Calculated properties

Q: What does r²SCAN, at 300 K with vibrations give for L12 yttrium trialuminide?
A: The V(300 K) from r2SCAN with phonon contributions is 19.39 A^3/atom.

Q: What does r²SCAN, at 300 K with vibrations give for Mn6Sn2CN in P4/mmm?
A: The V(300 K) from r2SCAN with phonon contributions is 14.09 A^3/atom.

Q: What does r²SCAN, at 300 K with vibrations give for chalcopyrite magnesium silicon arsenide?
A: The V(300 K) from r2SCAN with phonon contributions is 23.55 A^3/atom.

Task: estimate the r²SCAN, at 300 K with vibrations result for sodalite-type tetracalcium trialuminate.
Answer: V(300 K) from r2SCAN with phonon contributions 14.88 A^3/atom
When it is measured, the volume is 15.12 Å³/atom (diffraction).

Task: estimate the r²SCAN, at 300 K with vibrations result for WC-type VN in P-6m2.
Answer: V(300 K) from r2SCAN with phonon contributions 8.56 A^3/atom
Measurements on VN (Fm-3m) find a volume of 8.77 Å³/atom (diffraction).

Q: What does r²SCAN, at 300 K with vibrations give for PtGeS in Pca21?
A: The V(300 K) from r2SCAN with phonon contributions is 17.25 A^3/atom.

Q: What does r²SCAN, at 300 K with vibrations give for Nb3Rh in Pm-3n?
A: The V(300 K) from r2SCAN with phonon contributions is 17.15 A^3/atom.
In the lab, it shows a volume of 16.73 Å³/atom (diffraction).

Q: What does r²SCAN, at 300 K with vibrations give for NiSn(BO3)2 in R-3?
A: The V(300 K) from r2SCAN with phonon contributions is 9.54 A^3/atom.

Task: estimate the r²SCAN+rVV10, at 300 K with vibrations result for Cs2NaVO4 in P21/m.
Answer: V(300 K) from r2SCAN with phonon contributions 19.31 A^3/atom
In experiments on it, the volume is 20.14 Å³/atom (diffraction).

Task: estimate the r²SCAN, at 300 K with vibrations result for MnNi4Al3 in Im-3m.
Answer: V(300 K) from r2SCAN with phonon contributions 12.02 A^3/atom

Q: What does r²SCAN, at 300 K with vibrations give for Ba3Al10TiO20 in C2/m?
A: The V(300 K) from r2SCAN with phonon contributions is 12.52 A^3/atom.

Task: estimate the r²SCAN, at 300 K with vibrations result for Zn3Ta2O8 in C2/c.
Answer: V(300 K) from r2SCAN with phonon contributions 11.31 A^3/atom
When it is measured, the volume is 12.26 Å³/atom (diffraction).